First-principles data

At the RPA@r2SCAN level, Mo₂P₃ (P6̄m2) shows an energy of formation of -0.6 eV/atom.
According to EAM (force field), ZrTi3Au4Al4 (C2/m) (remark: doubtful: it relaxed to a cell whose proportions differ from the given one's by over 8%) has a volume of 18 Å³/atom.
At the PBEsol+SOC level, InAl₃AsBi₃ (Amm2) (keeping the InAl₃AsSb₃ lattice) shows a calculated band gap of 0.0 eV.
According to r²SCAN, Ru₂ZrGe (P4/mmm) (remark: without LO-TO splitting) has a top optical phonon of 246 cm-1.
At the GGA-PBEsol level, RbICl2 (P63/mmc) shows a volume of 46 Å³/atom.
According to PET-OMAD-S (machine-learned potential), ordered Sr₀.₅Ca₀.₅CdSn (P3m1) has a bulk modulus of 44 GPa.
According to LDA, Ga₂AgLa (R3̄m) has a density of states within about 0.2 eV of the Fermi level of 0.476 states/eV per atom and a mean Fermi velocity of 5.466 10⁵ m/s.
According to r2SCANh, CdNa₂I₄ (Cmmm) has a calculated band gap of 3.5 eV.
At the r²SCAN level, RhBaSi₂ (R3̄m) shows a resistivity times mean free path, ρλ (in the basal plane) of 11.22 10⁻¹⁶ Ω m² and a resistivity times mean free path, ρλ (along c) of 23.14 10⁻¹⁶ Ω m².
At the HSE12 level, Hg₃Cd₃Se₂Te₂S₂ (Cm) shows a calculated band gap of 0.9 eV.
According to MACE-MPA-0+D3(BJ) (machine-learned potential), Zn₅CdS₄Se₂ (P3m1) has a volume of 21 Å³/atom.
At the r²SCAN level, AuNi₂ZnN (P4/mmm) shows a lowest optical phonon at the zone centre (negative if imaginary) of 80.30 cm⁻¹.
According to DD-RSH-CAM, BCl (P4₂/nmc) (at a pressure of 1 GPa) has a calculated band gap of 5.7 eV.
According to SevenNet-0 (machine-learned potential), Sb3GaP4 (Pm) has an energy of formation of 0.1 eV/atom.
According to PET-OMAD-S (machine-learned potential), InNiBi (F-43m) has a shear modulus (Hill average) of 30.56 GPa, a Young's modulus (Hill average) of 81.50 GPa, an elastic constant C11 of 146.2 GPa, an elastic constant C12 of 49.14 GPa, an elastic constant C44 of 22.22 GPa and a Poisson's ratio (Hill average) of 0.333.
At the r2SCAN+D3(BJ)-ATM level, Fr2LuAgBr6 (Fm-3m) (+0.75% uniaxial strain along [110]) shows a calculated band gap of 3.6 eV.
According to rev-vdW-DF2, rock-salt strontium monoxide (uniaxially strained by -2.4% along [111]) has a volume of 17 Å³/atom. In the lab, unstrained SrO (Fm-3m) shows a volume of 14.99 Å³/atom (diffraction).
According to GAM, Sc4InN5 (I4/m) has a mean electron mass of 0.55 m_e.
At the r²SCAN level, PbBaS₂ (Pm) shows an energy of formation of -1.6 eV/atom.
According to GGA-PBEsol, Zn₃Pt₂Ca (P6/mmm) (remark: without LO-TO splitting) has a top optical phonon of 251 cm-1.
At the GGA-PBEsol level, Al4GaN5 (R-3m) shows a volume of 9 Å³/atom.
At the PET-MAD-S 1.6 (machine-learned potential) level, ordered LiIn₀.₅Al₀.₅Se₀.₅S₁.₅ (Cm) shows a bulk modulus of 45 GPa.
According to GGA-PBEsol, NbFr₂SeI₅ (I4mm) has a lowest optical phonon at the zone centre (negative if imaginary) of 24.94 cm⁻¹.
According to r2SCAN+rVV10, Li₂TeI₆ (P3̄1m) has a volume of 35 Å³/atom.